When ordered Hf0.5Zr0.5O2 (#7) is calculated with DFT-PBEsol, the volume is 11.5 Å³ per atom.

When Ti3SiO8 (#12) is calculated with DFT-HSE06, the calculated band gap is 3.00 eV.

We ran SCAN on IrRu2TiO8 (#47) (remark: doubtful) and found that its magnetic moment is 0.09 μB per atom.

We ran DFT-PBEsol on BiGaLu2O6 (#187) (remark: doubtful: it includes the strain energy of another functional's geometry) and found that its formation energy is -2.56 eV per atom.

We ran PBE+D3(BJ) on In2Ga2SSe3 (P3m1) and found that its calculated smallest direct gap is 0.548 eV.

We ran SevenNet-0 (machine-learned potential) on Cu3TeS3Cl (#160) (+0.5% biaxial strain parallel to (11-20)) and found that its energy relative to the unstrained cell is 0.154 meV/atom and its mean in-plane stress, positive in tension is 0.279 GPa.

We ran LAK on AlIn2NSb2 (#119) ((001) in-plane biaxial strain of -3%, no out-of-plane cell relaxation) and found that its density of states within about 0.2 eV of the Fermi level is 0.192 states/eV per atom, its energy relative to the unstrained cell is 23.49 meV/atom and its mean in-plane stress, positive in tension is -4.596 GPa.

We ran DFT (LDA) on 4H-SiC (starting from P63mc structure 1) and found that its calculated band gap is 2.18 eV. Experimentally, it has a band gap of 3.2 eV (4H, scanning tunnelling spectroscopy).

When Si3As4 (#159) (-3.6% biaxial strain parallel to (0001)) is calculated with HSE03 (remark: doubtful: the step to a band edge, which was taken from another method's bands, may not hold here), the calculated band gap is 0.49 eV.

We ran rev-vdW-DF2 on anatase TiO2 (uniaxially strained by -0.75% along [001]) and found that its energy relative to the unstrained cell is 0.231 meV/atom and its uniaxial stress, positive in tension is -0.861 GPa.

When ordered W0.375Mo0.625N (#25) (ordered, space group Pmm2, 44% unlike pairs) is calculated with r2SCAN+SOC (remark: doubtful: it includes the strain energy of another functional's geometry), the formation energy is -0.40 eV per atom.

We ran SCAN on ordered Ge0.25Si0.75O2 (#47) (uniaxially strained by -1.5% along [001]) and found that its hole mass (harmonic mean over directions) is 1.248 m_e.

When ordered Sr0.5Ca0.5Mg2Sb2 (#10) is calculated with DFT-PBEsol, the lowest optical phonon at the zone centre (negative if imaginary) is 61.91 cm⁻¹.

When Te (C2/m) is calculated with LAK, the mean Fermi velocity is 5.561 10⁵ m/s.

We ran MACE-MPA-0 (machine-learned potential) on A-type Pr2O3 (#164) (-2% biaxial strain parallel to (10-10)) and found that its volume is 15.8 Å³ per atom. Experiment gives unstrained Pr2O3 (P321) a volume of 15.40 Å³/atom (diffraction).

We ran PET-OMat-S (machine-learned potential) on YSc2N3 (#164) (+1% biaxial strain parallel to (0001)) and found that its volume is 12.8 Å³ per atom.